Simulation summary

CoAs2O6 in P-31m; TPSSh (remark: not the ground state); calculated band gap Eg 2.79 eV
ZrAgCuSn in F-43m; MACE-MPA-0 (machine-learned potential); frequency of the lowest Γ-point optical mode (negative values denote imaginary frequencies) 109.2 cm⁻¹
Cs2MgI2Br2 in I4/mmm; r2SCAN; cell volume per atom 40.7 Å3/atom
ZrPtSe2Te2 in P3m1; r2SCAN (remark: doubtful: it includes the strain energy of another functional's geometry); enthalpy of formation -0.87 eV/atom
AsOF in P-1; SevenNet-l3i5+D3(BJ) (machine-learned potential); cell volume per atom 15.8 Å3/atom
Al2Si2O7 in C2/m; HSE06; calculated band gap Eg 7.33 eV
Cu2SnSTeSe in P21; HSE06; cell volume per atom 24.2 Å3/atom
barium nickel trioxide in P63mc, +2% biaxial strain in the (0001) plane, other dimensions held; HSE06; calculated band gap Eg 3.16 eV
Sr2Cu3AgTe4 in C222; revTPSS (remark: doubtful: it includes the strain energy of another functional's geometry); enthalpy of formation -0.61 eV/atom
In2TlAl2Sb5 in Imm2; PET-OMat-S (machine-learned potential); bulk modulus K 40 GPa
ordered In0.5Ga0.5S in R3m, -0.5% uniaxial strain along [0001]; HSE06+D3(BJ); calculated Eg (direct) 1.941 eV; strain-induced change in total energy 0.076 meV per atom; σ (uniaxial, tension positive) -0.221 GPa
Fe3PdC in Pm-3m; r2SCAN; cell volume per atom 11.6 Å3/atom
SrCaCuGa in Amm2; PBEsol; frequency of the lowest Γ-point optical mode (negative values denote imaginary frequencies) 80.15 cm⁻¹; electron-phonon mass enhancement parameter λ 0.423; average distance an electron travels between collisions at 300 K 5.501 nm
NiAs-type magnesium selenide in P63/mmc, +3% biaxial strain in the (0001) plane; HSE12; calculated band gap Eg 3.14 eV; vs observed: unstrained MgSe (zinc blende, F-43m): band gap = 4.05 eV (300 K)
Sn5PbAs6 in Cm, on the lattice of Sn5GeAs6; HSE06+D3(BJ); calculated Eg (direct) 0.498 eV
RuAu3 in Pm-3m; HISS+SOC; cell volume per atom 16.6 Å3/atom
Ga3AlN4 in P-43m, +0.8% biaxial strain in the (001) plane; MS-B86bl; cell volume per atom 11.4 Å3/atom
ordered GaP0.5As0.25Sb0.25 in P3m1; HSE06; calculated Eg (direct) 0.325 eV; mh* (harmonic average over directions) 0.194 m0
ordered Cs2S0.5Se0.5 in P4/mmm; r2SCAN; enthalpy of formation -1.26 eV/atom
BeAg2TiSe4 in I-42m; SevenNet-l3i5 (machine-learned potential); C44 12.05 GPa; VRH Poisson's ratio 0.402; longitudinal wave velocity of the polycrystalline aggregate 3.627 km/s; transverse elastic wave velocity in the polycrystal 1.470 km/s; elastic-constant Debye temperature TD 171.4 K
CsZnInBr4Cl2 in C2; B1WC; calculated band gap Eg 4.18 eV
Sr2CdCl6 in P-31m, at 1.5 GPa; vdW-DF-cx; cell volume per atom 27.4 Å3/atom
SnAs in P63/mmc; r2SCAN; cell volume per atom 24.2 Å3/atom
L10 NiPd in P4/mmm; r2SCAN; cell volume per atom 12.9 Å3/atom
Sc5AuS8 in F-43m, on the lattice of Sc5AgS8; HSE06; calculated Eg (direct) 1.844 eV
TaAsO5 in P4/nmm, -2.4% uniaxial strain along [110]; r2SCAN (remark: without LO-TO splitting); ω_max(Γ) 1031 cm⁻¹
Li2Ga in Cmcm; r2SCAN; enthalpy of formation -0.32 eV/atom; vs observed: formation enthalpy = -0.255 eV per atom (by direct reaction calorimetry)
Cu3Te2 in P-3m1, on the lattice of Ag3Te2; r2SCAN+D4; DOS within ~0.2 eV of EF 0.490 states/eV per atom
TaIr2Ga in P4/mmm; PBEsol; bulk modulus K 273 GPa
ordered Hf0.5Zr0.5Mo2 in F-43m; r2SCAN; cell volume per atom 18.1 Å3/atom
ordered In0.2Al0.8P0.2As0.8 in R3m; mBEEF (remark: doubtful: it includes the strain energy of another functional's geometry); enthalpy of formation -0.59 eV/atom
ordered Ta0.75Nb0.25CoSi in P-43m; HSE06; volumetric mass density 9.447 g/cm^3; mean nearest-neighbour distance 2.411 angstrom; lattice constant a 5.571 angstrom; average nearest-neighbor distance around Nb (CN = 4) 2.409 angstrom; average nearest-neighbor distance around Ta (CN = 4) 2.414 angstrom